## tetragonal WPd5Au4 intermetallic (space group P4/mmm)
r2SCAN results
cell volume per atom: 15.9 Å³ per atom

## cubic CsKTlBi intermetallic (space group F-43m)
r2SCAN+rVV10 results
cell volume per atom: 38.0 Å³ per atom

## monoclinic CsSb2 (cesium antimonide) (space group C2/m)
r2SCAN+rVV10 results
cell volume per atom: 39.7 Å³ per atom

## monoclinic Nb2Co4Zn3 intermetallic (space group C2/m)
r2SCAN results
cell volume per atom: 13.2 Å³ per atom

## tetragonal BaCoIrP2 (barium cobalt iridium phosphide) (space group I-4m2)
r2SCAN results
cell volume per atom: 18.8 Å³ per atom

## KSrI2Br (space group Cmcm)
r2SCAN+rVV10 results
cell volume per atom: 39.7 Å³ per atom

## monoclinic PbVI4 (lead vanadium iodide) (space group C2/m)
r2SCAN+U+rVV10 results
cell volume per atom: 37.9 Å³ per atom

## cubic RhF3 (rhodium fluoride) (space group Fd-3m)
r2SCAN results
cell volume per atom: 16.9 Å³ per atom
measured: RhF3 (R-3c): volume 11.64 Å³/atom (diffraction)

## orthorhombic MgIrIn intermetallic (space group Fddd)
r2SCAN results
cell volume per atom: 19.4 Å³ per atom

## tetragonal K5Se3 (potassium selenide) (space group I4/m)
r2SCAN+rVV10 results
cell volume per atom: 30.7 Å³ per atom

## monoclinic C2CuEuO6 (space group C2/c)
r2SCAN+U results
cell volume per atom: 11.2 Å³ per atom

## tetragonal BaY2F8 (barium yttrium fluoride) (space group P4/mmm)
r2SCAN results
cell volume per atom: 16.7 Å³ per atom

## Er3Fe2Ge3 (space group Cmcm)
r2SCAN results
cell volume per atom: 19.1 Å³ per atom

## tetragonal ScTi3Cu2 intermetallic (space group P4mm)
r2SCAN results
cell volume per atom: 16.2 Å³ per atom

## Ag7S2F2 (space group C2/m)
r2SCAN results
cell volume per atom: 17.4 Å³ per atom

## ZrFeSn (space group P-62m)
r2SCAN results
cell volume per atom: 18.2 Å³ per atom

## monoclinic YPt2Sn intermetallic (space group P21/m)
r2SCAN results
cell volume per atom: 20.2 Å³ per atom

## Ba3CeMgS6 (space group R-3c)
r2SCAN+rVV10 results
cell volume per atom: 26.2 Å³ per atom

## orthorhombic Ag2InSe3 (silver indium selenide) (space group Fdd2)
r2SCAN+rVV10 results
cell volume per atom: 26.8 Å³ per atom

## rhombohedral CaO12S3Sn (space group R3c)
r2SCAN results
cell volume per atom: 15.2 Å³ per atom

## YAg2SnCl8 (space group P2/m)
r2SCAN+rVV10 results
cell volume per atom: 25.9 Å³ per atom

## trigonal CrKO6Te (space group P312)
r2SCAN results
cell volume per atom: 14.8 Å³ per atom

## tetragonal Sr2NiRh4Sb3 (strontium nickel rhodium antimonide) (space group P-4m2)
r2SCAN results
cell volume per atom: 20.8 Å³ per atom

## tetragonal V14FeRu intermetallic (space group P4/mmm)
r2SCAN results
cell volume per atom: 13.0 Å³ per atom